- cubic potassium lithium tungsten chloride (KLiWCl₆) (F4̄3m): WC V/N 23.9 A^3/atom
- indium nitride (InN): revPBE V/N 16.8 A^3/atom; vs experiment: volume 15.39 Å³/atom (diffraction)
- scheelite-type KTcO₄, pressurized to 12 GPa: MACE-MPA-0 (machine-learned potential) V/N 13.9 A^3/atom; vs experiment: KTcO4 (I41/a) at ambient pressure: volume 16.99 Å³/atom (diffraction)
- Ba3ZrTi2O9 (Cmm2), at 5 GPa: rigid-ion Morse (force field) (remark: doubtful) V/N 13.1 A^3/atom
- AgCuAl2 (R3m), +2% biaxial strain in the (11-20) plane: DFT-r2SCAN V/N 15.4 A^3/atom
- hexagonal Ba-Au compound BaAu₂ (P6/mmm): PET-OMat-S (machine-learned potential) V/N 29.4 A^3/atom; vs experiment: volume 27.44 Å³/atom (diffraction)
- orthorhombic SnSi₃O₈ (Pmmm): DFT-PBE V/N 9.2 A^3/atom
- Mg5HgSTe2Se3 (Cm), -1.2% biaxial strain in the (100) plane: DFT-PBEsol V/N 27.8 A^3/atom
- nevskite (BiSe) (P-3m1), -1.6% biaxial strain in the (0001) plane: PET-MAD-S 1.6+D3(BJ) (machine-learned potential) V/N 29.7 A^3/atom; vs experiment: unstrained BiSe (Fm-3m): volume 26.87 Å³/atom (diffraction)
- orthorhombic Pd-Au-Sn compound PdAu₅Sn₂ (Pmm2): DFT-PBE V/N 19.0 A^3/atom
- orthorhombic In₂AsSb (C222), uniaxially strained by -1% along [100]: PET-OMat-S (machine-learned potential) V/N 25.7 A^3/atom
- orthorhombic IrNiGeSi (Pmc2₁), uniaxially strained by -1.5% along [010]: DFT-PBEsol V/N 13.7 A^3/atom